{"formula": "HgSn2Se2Te", "sg": "P3m1, No. 156", "xc": "optB86b-vdW", "remark": "doubtful: it includes the strain energy of another functional's geometry", "energy of formation [eV per atom]": -0.30}
{"formula": "ZrTiZn", "sg": "I4mm, No. 107", "case": "in the unit cell of ZrTiAg", "xc": "PBEsol+DMFT", "largest lasting moment of a d shell in the paramagnet [μB]": 0.301, "largest instantaneous moment of a d shell [μB]": 1.704, "mass enhancement of the quasiparticles": 1.191}
{"formula": "CaCuO2", "sg": "P4/mmm", "xc": "DFT-PBEsol", "resistivity at 300 K [μΩ cm]": 6.3}
{"formula": "ScNaTe2", "sg": "R3m, No. 160", "xc": "mBEEF", "computed smallest direct gap [eV]": 1.794}
{"formula": "Sr2AuAs", "sg": "Fm-3m, No. 225", "case": "in the unit cell of Ca2AuAs", "xc": "DFT-r2SCAN", "remark": "without LO-TO splitting", "top optical phonon [cm⁻¹]": 161}
{"formula": "Ca4Cd", "sg": "I4/m", "xc": "DFT-HSE06", "lowest optical phonon at the zone centre (negative if imaginary) [cm⁻¹]": 79.94}
{"formula": "CsNaCdSe2", "sg": "I-4m2, No. 119", "xc": "DFT-PBEsol", "bulk modulus [GPa]": 21}
{"formula": "GaAsS4", "sg": "I-4, No. 82", "case": "pressurized to 3 GPa", "xc": "DFT-r2SCAN", "lattice constant a [Å]": 5.294, "lattice constant c [Å]": 9.286, "density [g/cm³]": 3.482, "mean distance to the nearest neighbour [Å]": 2.188, "shortest distance from As to its first shell of neighbours [Å]": 2.172, "longest distance from As to its first shell of neighbours [Å]": 2.172}
{"formula": "bismuth (Bi)", "sg": "I4/mmm, No. 139", "xc": "mBEEF", "remark": "doubtful: it relaxed to a cell whose proportions differ from the given one's by over 8%", "volume [Å³ per atom]": 30.5, "expt.": "Bi (R-3m): volume 35.38 Å³/atom (diffraction)"}
{"formula": "iron (Fe)", "sg": "Fm-3m, No. 225", "xc": "TPSS", "remark": "doubtful", "density of states within about 0.2 eV of the Fermi level [states/eV per atom]": 1.646, "mean Fermi velocity [10⁵ m/s]": 3.708}
{"formula": "Zn2HfO4", "sg": "Imma, No. 74", "xc": "r2SCAN+rVV10", "energy of formation [eV per atom]": -2.51}
{"formula": "BaMg2N2", "sg": "P-3m1", "xc": "LAK", "volume [Å³ per atom]": 15.9}
{"formula": "magnesium metastannate (MgSnO3)", "sg": "Cmcm, No. 63", "xc": "DFT (LDA)", "computed smallest direct gap [eV]": 2.180}
{"formula": "magnesium boron nitride (Mg3BN3)", "sg": "P63/m, No. 176", "xc": "DFT (LDA)", "computed band gap [eV]": 2.29}
{"formula": "W2CuRh", "sg": "Pmm2", "xc": "PET-OMat-S (machine-learned potential)", "lowest optical phonon at the zone centre (negative if imaginary) [cm⁻¹]": 69.00}
{"formula": "V3PtN", "sg": "Pm-3m, No. 221", "xc": "PBEsol+DMFT", "largest lasting moment of a d shell in the paramagnet [μB]": 0.385, "largest instantaneous moment of a d shell [μB]": 1.893, "mass enhancement of the quasiparticles": 1.518}